Simulation summary

cubic Hf$_{3}$TaN (Pm$\bar{3}$m)
functional: DFT-r2SCAN
G-modulus: 102 GPa
elastic modulus: 257 GPa

triclinic Bi$_{2}$O$_{2}$(SO$_{3}$) (P1)
functional: r2SCAN+rVV10
formation energy per atom: -1.38 eV atom⁻¹

monoclinic Ge$_{5}$Se$_{4}$S (C2/m)
functional: r2SCAN+rVV10
mean atomic volume: 21.4 A^3/atom

rhombohedral Na$_{6}$TeO$_{6}$ (sodium orthotellurate) (R$\bar{3}$)
functional: DFT-r2SCAN
bulk elastic modulus: 46 GPa

CaLuMn4Si4 (P4/mmm)
functional: DFT-r2SCAN
largest atomic magnetic moment: 3.25 μ_B
spontaneous magnetization: 0.00 T
magnitude of the spin polarisation P at the Fermi energy: 0.00 %
energy by which FM order is favored over the best competing order: -69 meV per magnetic atom

hexagonal Sc$_{5}$Ir$_{19}$P$_{12}$ (P$\bar{6}$2m)
functional: DFT-r2SCAN
computed band gap: 0.00 eV

B1 scandium antimonide
functional: DFT-r2SCAN
bulk elastic modulus: 71 GPa
measured: bulk modulus 58 GPa

trigonal BaSiTeO$_{6}$ (P312)
functional: r2SCAN+rVV10
mass density: 5.20 g/cm3
E$_{hull}$ (compound itself excluded from the hull): 4 meV atom⁻¹
cohesive energy: 5.31 eV atom⁻¹

orthorhombic Pd$_{7}$Se$_{4}$ (P2$_{1}$2$_{1}$2)
functional: DFT-r2SCAN
net spin moment: 0.00 μ_B/atom

monoclinic YSc$_{5}$N$_{6}$ (C2/m)
functional: DFT-r2SCAN
G-modulus: 156 GPa
elastic modulus: 373 GPa

cubic OsSn(100) surface (P2$_{1}$3)
functional: DFT-r2SCAN
surface energy per unit area: 1.04 J m⁻²

cubic Hg$_{3}$ZnS$_{4}$ (P$\bar{4}$3m)
functional: G₀W₀@r2SCAN
minimum direct G0W0 band gap (r2SCAN starting point): 0.93 eV
ΔE$_{g}$ (direct minus fundamental, G0W0 from r²SCAN): 0.00 eV

Sr2CdTeO6 (P21/c)
functional: DFT-r2SCAN
ε$_{inf}$: 3.84
lowest optical phonon frequency at Γ: 87 cm^-1
highest zone-centre phonon wavenumber with the longitudinal-optical (LO) correction: 723 cm^-1

tetragonal Ti$_{4}$AlGe$_{6}$Si (I$\bar{4}$m2)
functional: DFT-r2SCAN
mass density: 6.02 g/cm3
E$_{hull}$ (compound itself excluded from the hull): 19 meV atom⁻¹
cohesive energy: 4.65 eV atom⁻¹
electronic density of states at the Fermi level N(E$_{F}$): 0.22 per eV per atom

orthorhombic Rb$_{3}$AuSn$_{4}$ (Pmmn)
functional: DFT-r2SCAN
computed band gap: 0.79 eV

monoclinic InSb$_{3}$Se$_{6}$(20$\bar{1}$) surface (P2$_{1}$/m)
functional: r2SCAN+rVV10
surface energy per unit area: 0.22 J m⁻²

orthorhombic HfSe$_{5}$ (Cmcm)
functional: vdW-DF3-opt2
mass density: 6.18 g/cm3
E$_{hull}$ (compound itself excluded from the hull): 16 meV atom⁻¹
electronic density of states at the Fermi level N(E$_{F}$): 0.00 per eV per atom

V5Si3N (P63/mcm), (11-22) surface
functional: DFT-r2SCAN
surface energy per unit area: 2.26 J m⁻²

orthorhombic SrMn$_{2}$F$_{6}$ (Pnma)
functional: r2SCAN+U
net spin moment: 0.00 μ_B/atom

orthorhombic Hf$_{2}$TiO$_{6}$ (Pbcn)
functional: DFT-r2SCAN
G-modulus: 74.1 GPa
elastic modulus: 194 GPa

U2N3 (P-3m1)
functional: DFT-r2SCAN
mean atomic volume: 13.7 A^3/atom
measured: volume 13.82 Å³/atom (diffraction)

trigonal CaBePH(0001) surface (P3m1)
functional: DFT-r2SCAN
remark: may be polar
surface energy per unit area: 0.97 J m⁻²

cubic CaTh$_{3}$N$_{4}$ (Pm$\bar{3}$m)
functional: r2SCAN+rVV10
net spin moment: 0.00 μ_B/atom

inverse trirutile V$_{2}$WO$_{6}$
functional: DFT-r2SCAN
net spin moment: 0.00 μ_B/atom